DFT-r2SCAN predicts that orthorhombic ordered Sn0.5Si0.5O2 (Pmma) (at 6 GPa) has a conduction-band effective mass of 0.58 m_e. PET-OMat-S (machine-learned potential) predicts that BeCd2MgSe4 (Pmm2) has a cell volume per atom of 26 Å3/atom. SCAN gives CaBe2Ge2-type SrPt2As2 an electronic density of states near the Fermi level (within about 0.2 eV) of 0.588 states/eV per atom. DFT-PBEsol gives cubic MoNi2Al (Fm-3m) a cell volume per atom of 12 Å3/atom. DFT-r2SCAN predicts that orthorhombic Pb2TiSnO6 (Pmm2) has a conduction-band effective mass of 0.71 m_e. DFT-PBEsol predicts that cubic TiGe (F-43m) (on the lattice of SnGe) has a Voigt–Reuss–Hill shear modulus of 4.70 GPa, an E_Hill of 13.41 GPa, a C11 of 34.54 GPa, a C12 of 28.02 GPa and a C44 of 6.01 GPa. revPBE gives rhombohedral LaAgO3 (R-3c) (started as R-3c) a calculated bandgap energy of 0.0 eV. DFT-r2SCAN gives orthorhombic MgGeN2 a cell length a of 5.497 Å, a unit-cell edge length b of 6.606 Å, a c of 5.171 Å, a theoretical density of 4.419 g cm⁻³ and a ⟨dNN⟩ of 1.910 Å. Experiment gives it a = 5.502, b = 6.625, c = 5.184 Å (293 K, powder XRD, on the paper's own axes) and a density of 4.41 g/cm³ (X-ray density, X-ray powder diffraction).